Within HSE, EuCa2Sn4 [Immm] is found to have a longitudinal speed of sound in a polycrystal of 3.310 km/s, a transverse speed of sound in a polycrystal of 1.746 km/s and an elastic Debye temperature of 184.3 K.
NbAg2 [P6/mmm] was studied in HSE, where its lowest optical phonon at the zone centre (negative if imaginary) equals 56.95 cm⁻¹.
Within LDA (VWN), VMo8 [I4/mmm] (ε_biax = +2.4% in the (001) plane) is found to have a density of states within about 0.2 eV of the Fermi level of 0.597 states/eV per atom.
Within r2SCAN+D3(BJ), SO2 [Aea2] (-1% uniaxial strain along [010]) is found to have a volume of 17 Å³/atom. Measurements on unstrained SO2 (Aea2) find a volume of 18.45 Å³/atom (143 K, diffraction).
ordered ZnSn0.5Ge0.5O3 [R3] was studied in vdW-DF, where its electron effective mass equals 0.17 m_e.
YbMnSb2 [P4/nmm] (moments alternating up-down-up-down) was studied in GGA-PBEsol (remark: 4f levels left out), where its computed band gap equals 0.0 eV.
Within SCC-DFTB+LJ (tight binding), C28H22O2S4 [P21/c] is found to have a hole mass (harmonic mean over directions) of 4.194 m_e.
Within HSE, Nb3W2Mo3 [Immm] (ε_biax = -2% in the (001) plane) is found to have a computed band gap of 0.0 eV.
LiLuPtGe [F-43m] (in the unit cell of LiLuNiGe) was studied in MACE-MPA-0 (machine-learned potential), where its bulk modulus equals 210 GPa.
BaCaGeS4 [P21/m] was studied in r²SCAN, where its volume equals 26 Å³/atom.
Within r²SCAN, weberite-type Gd3NbO7 [C2221] (15 GPa) is found to have a magnetic moment of 1.9 μB/atom.
Within r²SCAN, Ga4Al2AsSb5 [C2] (-1% biaxial strain in the (001) plane) is found to have a computed smallest direct gap of 0.844 eV.
AgAlTe2 [I-42d] was studied in HSEsol, where its computed smallest direct gap equals 1.975 eV. In the lab, it shows a band gap of 2.2 eV (chalcopyrite).
Within r²SCAN, LaInS2 [R-3m] is found to have a hole mass (harmonic mean over directions) of 0.392 m_e, a shear modulus (Hill average) of 19.90 GPa, a Young's modulus (Hill average) of 51.52 GPa, an elastic constant C11 of 74.92 GPa and an elastic constant C12 of 26.11 GPa.
TlHCl2 [P21/m] was studied in BEEF-vdW (remark: doubtful: it relaxed to a cell whose proportions differ from the given one's by over 8%; without LO-TO splitting), where its highest zone-center phonon equals 2620 cm-1.
Within rSCAN, ordered SnS0.2Se1.6Te0.2 [P3m1] is found to have a density of states within about 0.4 eV of the Fermi level of 0.112 states/eV per atom.